Computed values

With r2SCAN+rVV10, we obtain for V3Te2Se (Pmma) a volume per atom of 21.1 A^3/atom. Calculations on SrIn2GeO6 (P-1) with r2SCAN yield a volume per atom of 13.9 A^3/atom. Calculations on lanthanum tantalum nitride (LaTa5N4) (Pca21) with r2SCAN yield a volume per atom of 14.6 A^3/atom. Calculations on YMnO2(BO3) (P3c1) with r2SCAN+U yield a volume per atom of 10.8 A^3/atom. Calculations on yttrium nickel sulfide (Y2NiS5) (P21/m) with r2SCAN+rVV10 yield a volume per atom of 19.2 A^3/atom. With r2SCAN, we obtain for yttrium silicide (Y3Si) (Pnma) a volume per atom of 28.1 A^3/atom. Calculations on BaCa2O3 (C2/m) with r2SCAN yield a volume per atom of 16.1 A^3/atom. With r2SCAN, we obtain for ScTiPt2 intermetallic (Pmm2) a volume per atom of 17.2 A^3/atom. With PBEsol, we obtain for iron niobium telluride (FeNbTe2) (Pmna) a volume per atom of 22.3 A^3/atom. In experiments on it, the volume is 22.38 Å³/atom (diffraction). With r2SCAN, we obtain for titanium tungsten fluoride (TiWF6) (P-1) a volume per atom of 13.8 A^3/atom. With r2SCAN, we obtain for yttrium manganese carbide (YMnC2) (Amm2) a volume per atom of 12.8 A^3/atom. Calculations on Ag2SiO5 (P4/mmm) with r2SCAN yield a volume per atom of 14.7 A^3/atom. With r2SCAN+rVV10, we obtain for manganese scandium selenide (Mn2Sc2Se5) (C2/m) a volume per atom of 22.1 A^3/atom. With r2SCAN, we obtain for molybdenum germanide (Mo9Ge) (P4/m) a volume per atom of 16.2 A^3/atom. With r2SCAN+rVV10, we obtain for NiAs-type aluminum arsenide (P63/mmc) (without spin polarization) a volume per atom of 17.9 A^3/atom. When AlAs (F-43m) is measured, the volume is 22.67 Å³/atom (diffraction). With r2SCAN+rVV10, we obtain for ZnSnSe2 (Pmn21) a volume per atom of 25.3 A^3/atom. With r2SCAN, we obtain for YCrMoN4 (Cm) a volume per atom of 14.1 A^3/atom. Calculations on WMn3 intermetallic (Cmcm) (without spin polarization) with r2SCAN yield a volume per atom of 12.0 A^3/atom. Calculations on LaFeSiH (Pnma) with r2SCAN yield a volume per atom of 17.0 A^3/atom. Calculations on lanthanum nickel manganese oxide (La4NiMn3O12) (R-3) with r2SCANh yield a volume per atom of 11.7 A^3/atom. With r2SCAN+U+rVV10, we obtain for indium chromium bromide (InCrBr7) (P-1) a volume per atom of 29.7 A^3/atom. With r2SCAN, we obtain for strontium molybdenum oxide (SrMo2O4) (P4/mmm) a volume per atom of 12.4 A^3/atom. Calculations on WSi2O7 (Pa-3) with r2SCAN+rVV10 yield a volume per atom of 14.1 A^3/atom. Calculations on manganese iron sulfide (Mn5Fe2S8) (P2) with r2SCAN yield a volume per atom of 21.3 A^3/atom.